Computed values

| Formula | Space group | Case | experiment | Method | Remark | Result |
|---|---|---|---|---|---|---|
| monoclinic Ni5Te8 | C2/m | - | - | r²SCAN+rVV10 | - | electronic DOS in a window of about ±0.4 eV centered on the Fermi energy 0.582 states/eV per atom |
| Nb4C3N | P-6m2 | - | - | GGA-PBE | - | electronic DOS in a window of about ±0.4 eV centered on the Fermi energy 0.652 states/eV per atom; total-energy difference E − E(ordered Fmm2) -0.703 meV/atom |
| monoclinic MoRuPt4Si6 | Pm | strained +1.12% in shear between [010] and [001] | - | GGA-PBEsol | - | electronic DOS in a window of about ±0.4 eV centered on the Fermi energy 0.287 states/eV per atom; strain energy per atom 0.712 meV/atom; shearing stress 1.418 GPa |
| trigonal Ta3Nb3C2B4 | P-3m1 | - | - | rev-vdW-DF2 | - | electronic DOS in a window of about ±0.4 eV centered on the Fermi energy 0.323 states/eV per atom |
| tetragonal Fe (elemental iron) | I4/mmm | -1.6% [100] uniaxial strain | unstrained Fe (γ (fcc)): ordered moment = 0.7 μB (for Fe, precipitates in fcc copper, 1.5-4.6 K, neutron diffraction) | r²SCAN | - | electronic DOS in a window of about ±0.4 eV centered on the Fermi energy 1.055 states/eV per atom; largest on-site spin moment 2.444 Bohr magnetons; strain energy per atom 3.963 meV/atom; uniaxial stress (+ tensile, − compressive) -6.793 GPa |
| delta-molybdenum mononitride | P63mc | strained +6.75% in shear between [0001] and [1-100] | - | LDA | doubtful: the cells may differ in a second way, such as a distortion that only some of them made, so their differences needn't come from the stated change | electronic DOS in a window of about ±0.4 eV centered on the Fermi energy 0.421 states/eV per atom |
| orthorhombic NbW3Se8 | Pmm2 | - | - | r²SCAN | doubtful | electronic DOS in a window of about ±0.4 eV centered on the Fermi energy 0.247 states/eV per atom |
| RuIr3Si8 | C2/m | - | - | r²SCAN | - | electronic DOS in a window of about ±0.4 eV centered on the Fermi energy 0.397 states/eV per atom |
| hexagonal HfCd2 | P63/mmc | - | - | GGA-PBE | - | electronic DOS in a window of about ±0.4 eV centered on the Fermi energy 0.958 states/eV per atom |
| MoReS3Se | P3m1 | +2.4% biaxial strain in the (0001) plane | - | GGA-PBE | doubtful | electronic DOS in a window of about ±0.4 eV centered on the Fermi energy 0.473 states/eV per atom; near-EF spin polarization 19.24 % |
| orthorhombic PVO4 | Cmcm | biaxially strained by -2.25% in the (001) plane | unstrained PVO4 (Cmcm): ordered moment = 0.8 μB (for V, 2 K, neutron powder diffraction) | GGA-PBEsol | - | electronic DOS in a window of about ±0.4 eV centered on the Fermi energy 0.431 states/eV per atom; near-EF spin polarization 99.99 %; largest on-site spin moment 1.869 Bohr magnetons; strain energy per atom 8.287 meV/atom; average in-plane stress (tensile positive) -5.604 GPa |
| trigonal In3Al3N5P | P3m1 | ε_biax = +2.4% in the (0001) plane, all other strains zero | - | GGA-PBEsol | - | electronic DOS in a window of about ±0.4 eV centered on the Fermi energy 0.131 states/eV per atom; average in-plane stress (tensile positive) 5.559 GPa |